PBE gives Cd4S2SeTe [C2/m] a density of electronic states g(E) within roughly 0.2 eV on either side of the Fermi level of 0.166 states/eV per atom. LDA gives HfWCSi [R3m] a density of electronic states g(E) within roughly 0.2 eV on either side of the Fermi level of 0.416 states/eV per atom and a mean magnitude of the group velocity on the Fermi surface of 3.854 10⁵ m/s. PBE predicts that RhGe [Pm-3m] (+6.75% [110]/[001] shear strain) has a density of electronic states g(E) within roughly 0.2 eV on either side of the Fermi level of 1.193 states/eV per atom, a mean magnitude of the group velocity on the Fermi surface of 3.350 10⁵ m/s, a total energy per atom referenced to zero strain of 7.704 meV atom⁻¹ and a τ of 2.626 GPa. PBE predicts that NbFeN2 [P-4m2] (remark: doubtful) has a density of electronic states g(E) within roughly 0.2 eV on either side of the Fermi level of 0.869 states/eV per atom and a mean magnitude of the group velocity on the Fermi surface of 2.457 10⁵ m/s. PBE predicts that Fe3Ga [Fm-3m] (lattice fixed to that of Fe3Si) has a density of electronic states g(E) within roughly 0.2 eV on either side of the Fermi level of 0.802 states/eV per atom, a mean magnitude of the group velocity on the Fermi surface of 2.558 10⁵ m/s, a spin polarization P close to the Fermi level of -29.71 % and a maximum local spin moment of 2.319 Bohr magnetons. Experimentally, unstrained Fe3Ga (Fm-3m) has an ordered moment of 2.5 μB (for Fe). SCAN gives BiTiO3 [Pm-3m] (8 GPa) a density of electronic states g(E) within roughly 0.2 eV on either side of the Fermi level of 0.443 states/eV per atom. PBEsol predicts that TaNbMo2As4 [Pm] has a density of electronic states g(E) within roughly 0.2 eV on either side of the Fermi level of 0.571 states/eV per atom. r2SCAN predicts that TaRuCo2 [P4/mmm] (+3.6% shear strain between [110] and [001]) has a density of electronic states g(E) within roughly 0.2 eV on either side of the Fermi level of 0.904 states/eV per atom, a mean magnitude of the group velocity on the Fermi surface of 3.428 10⁵ m/s, a total energy per atom referenced to zero strain of 9.535 meV atom⁻¹ and a τ of 6.673 GPa.